{"compound": "Pt5P5HS5Cl2", "space_group": "Pc", "method": "r²SCAN with the gap of HSE06, with independent particles", "k_film(248 nm)": 1.72, "optical constant n of the film at a wavelength of 248 nm": 2.64}
{"compound": "scandium sesquiselenide (Sc2Se3)", "space_group": "R-3c", "method": "r2SCAN meta-GGA", "formation enthalpy [eV atom⁻¹]": -1.9}
{"compound": "aluminium nitride (AlN)", "space_group": "P63mc", "lab value": "AlN (F-43m): highest zone-centre phonon 646 cm⁻¹ (film, infrared spectroscopic ellipsometry)", "method": "r2SCAN meta-GGA", "remark": "without LO-TO splitting", "highest Γ-point phonon frequency [cm-1]": 831}
{"compound": "β-trigermanium tetranitride", "space_group": "P63/m", "method": "HSE06 hybrid DFT", "calculated band-gap energy [eV]": 3.7}
{"compound": "gadolinium gold oxide (GdAu3O6)", "space_group": "P-3m1", "method": "HSE06 hybrid DFT", "calculated smallest direct gap [eV]": 3.64, "calculated band gap with SOC [eV]": 3.25, "ρ_calc [g/cc]": 9.64, "energy relative to competing phases [meV atom⁻¹]": 1}
{"compound": "protactinium zirconium nitride (PaZr5N6)", "space_group": "C2/m", "method": "linear response in r²SCAN", "λ": 0.66}
{"compound": "PdSe2", "space_group": "C2/c", "lab value": "PdSe2 (Pbca): thermal conductivity 9.4 W/(m K) (nanostructure, 9.6 nm, in the basal plane, 295 K, suspended thermal bridge)", "method": "r2SCAN meta-GGA", "lattice thermal conductivity κ_a at 300 K from r2SCAN BTE calculations [W m⁻¹ K⁻¹]": 8.51, "component of the lattice thermal conductivity tensor along b at 300 K (DFT-r2SCAN, BTE) [W m⁻¹ K⁻¹]": 4.92, "c-axis phonon thermal conductivity κ_ph at T = 300 K (Boltzmann transport equation, r²SCAN meta-GGA) [W m⁻¹ K⁻¹]": 10.96, "phonon mean free path at 50% cumulative lattice thermal conductivity at 300 K (BTE, r2SCAN) [nm]": 47.6, "average lattice thermal conductivity κ_L at 300 K without isotope scattering (Boltzmann transport equation, r2SCAN) [W m⁻¹ K⁻¹]": 8.61, "four-phonon scattering fraction for heat-carrying modes at 300 K from the Boltzmann transport equation with r2SCAN [%]": 8.0}
{"compound": "disodium pentasulfide (Na2S5)", "space_group": "Pnma", "method": "r²SCAN+rVV10", "largest longitudinal-mode acousto-optic figure of merit [10⁻¹⁵ s³/kg]": 80.99, "max. Brillouin FOM (n⁷p²/ρv) [10⁻⁹ m² s/kg]": 1777.4, "pressure dependence of the mean index of refraction d⟨n⟩/dP [10⁻³ per GPa]": 48.22, "maximum stress-optic coefficient [per TPa]": 46.2}
{"compound": "NdTaO4", "space_group": "Cmc21", "method": "r²SCANh", "remark": "without LO-TO splitting", "highest Γ-point phonon frequency [cm-1]": 843}
{"compound": "LiGaB2O5", "space_group": "Ima2", "method": "r2SCAN meta-GGA", "compression modulus [GPa]": 123}
{"compound": "KN3H", "space_group": "P1", "method": "DD-r²SCANH", "calculated band-gap energy [eV]": 7.0}
{"compound": "Cs5NiO2(O2)2", "space_group": "P1", "method": "r²SCAN+U", "formation enthalpy [eV atom⁻¹]": -1.2}